crystal & space group & system & theory & result & lab value \\
\hline
rhombohedral Li2BaTb3ScTe6 & R3m, rhombohedral & - & DFT-r2SCAN & bulk modulus K 49 GPa & - \\
orthorhombic lead indium sulfide PbIn2S4 & Pnma, orthorhombic & (302) surface plane & DFT-r2SCAN & specific surface energy 0.43 J/m² & - \\
monoclinic MgGe3Te4 & Cm, monoclinic & - & r²SCAN+rVV10 & bulk modulus K 41 GPa & - \\
larnite (C2S) & - & - & DFT-r2SCAN & V/N 12.3 Å³ per atom & volume = 12.32 Å³/atom (diffraction) \\
rhombohedral CaGe2As2 & R-3m, rhombohedral & - & DFT-r2SCAN & calculated band-gap energy 0.00 eV & - \\
tetragonal zirconium niobium nitride ZrNb12N & I4/mmm, tetragonal & - & DFT-r2SCAN & V/N 17.4 Å³ per atom & - \\
orthorhombic CsBa5Ta4Nb2O18 & Pmmm, orthorhombic & wavelength: 633, thickness: 10 & DFT-PBEsol & minimum plasma energy over polarizations 3.22 eV; middle principal plasma frequency normalised by the highest 0.98; transparency bandwidth above the lowest plasmon energy 2.47 eV; reflectance (633 nm) 41 %; plasmonic quality factor −ε1/ε2 at 633 nm 0.70; perceptual lightness L* 30 & - \\
HfSi3 & Cmcm & - & DFT-r2SCAN & E_f -0.31 eV atom⁻¹ & - \\
rhombohedral As2Te2Se & R-3m, rhombohedral & temperature: 600, bands: hse06, carriers: holes, doping: 19 & strained cells' stresses (r²SCAN+rVV10) & input longitudinal modulus for the AMSET calculation 67 GPa & - \\
Sm2Zr3O9 & P-1 & - & DFT-r2SCAN & density 6.62 g/cm^3; formation energy with respect to competing phases 27 meV per atom & - \\
orthorhombic Ba2Ge2Te5 & Pna21, orthorhombic & - & Boltzmann equation in r²SCAN+rVV10 & fractional contribution of intermode tunnelling to κph at room temperature from the phonon Boltzmann equation in r2SCAN 16.76 %; max-to-min anisotropy ratio of the phonon thermal conductivity at room temperature from r²SCAN BTE calculations 1.15; lowest principal lattice thermal conductivity at room temperature from the phonon Boltzmann equation with r2SCAN force constants 0.78 W/m·K; r2SCAN Boltzmann-equation mean phonon linewidth relative to frequency at room temperature 1.55 %; mean κ_lat at room temperature obtained by solving the phonon Boltzmann equation with r2SCAN force constants 0.82 W/m·K; mean phonon thermal conductivity κph at room temperature and 20 nm grain size calculated using r2SCAN with van der Waals corrections 0.440 W/m·K & - \\
BaHgCdSb2 & Pnma & - & HSE06+D3 & V/N 29.6 Å³ per atom & - \\
orthorhombic copper platinum oxide CuPtO2 & Pmna, orthorhombic & - & r²SCAN+U & E_f -0.74 eV atom⁻¹ & - \\
Zr3Sn & Pm-3m & - & anisotropic Eliashberg theory in r²SCAN & anisotropic Eliashberg Tc (r2SCAN) 7.4 K & Zr3Sn (A15, Pm-3n): superconducting temperature = 0.92 K (rapidly quenched) \\
orthorhombic aluminum tungsten oxide AlWO4 & Pmn21, orthorhombic & - & r²SCAN+U & density 7.00 g/cm^3; formation energy with respect to competing phases 123 meV per atom & AlWO4 (C2/m): density = 7.69 g/cm³ (single crystal) \\
hexagonal ordered Ta1.5Nb0.5N3 & P63/mcm, hexagonal & - & r²SCAN+rVV10 & total magnetic moment per atom 0.00 μB/atom & - \\